{"formula": "AsSeI", "sg": "P2_1/c", "xc": "BLYP", "remark": "it relaxed far from the starting structure", "calculated band gap [eV]": 1.96}
{"formula": "iron(II) sulfate (FeSO4)", "sg": "Pnma", "xc": "MS2", "calculated band gap [eV]": 1.64}
{"formula": "alpha-bismuth tantalate", "case": "structure from r2SCAN relaxation", "xc": "G0W0 from HSE06", "calculated least direct gap [eV]": 5.06, "experiment": "BiTaO4 (P-1): band gap 2.77 eV (powder, UV-visible diffuse reflectance)"}
{"formula": "Pb2RbBr5", "sg": "I4/mcm", "xc": "r²SCAN+D3", "volume [Å³/atom]": 32.1, "experiment": "volume 32.05 Å³/atom (diffraction)"}
{"formula": "rock salt quicklime", "sg": "Fm-3m", "xc": "DFT-PBEsol", "longitudinal speed of sound [km/s]": 8.04, "transverse speed of sound [km/s]": 4.83, "Debye temperature [K]": 667, "experiment": "longitudinal speed of sound 8.155 km/s (rock salt, 298 K, Hill average of single-crystal constants, ultrasonic pulse), transverse speed of sound 4.739 km/s (rock salt, 273 K, Hill average of single-crystal constants, ultrasonic pulse), Debye temperature 654 K (lime, from elastic constants)"}
{"formula": "mullite-type Mn2BiO5", "xc": "DFT-HSE06", "lattice constant a [Å]": 7.607, "lattice constant b [Å]": 8.510, "lattice constant c [Å]": 5.731, "experiment": "a = 7.53, b = 8.528, c = 5.754 Å (orthorhombic Pbam, phase P1 (magnetic ground state), 10 K, synchrotron powder XRD, on the paper's own axes)"}
{"formula": "KInS2", "sg": "C2/c", "xc": "PBE0", "lattice constant a [Å]": 11.104, "lattice constant b [Å]": 11.102, "lattice constant c [Å]": 15.133, "cell angle β [degrees]": 100.88}
{"formula": "NaCl-type thorium monosulfide", "xc": "r²SCAN+D4", "volume [Å³/atom]": 23.2, "experiment": "volume 22.80 Å³/atom (diffraction)"}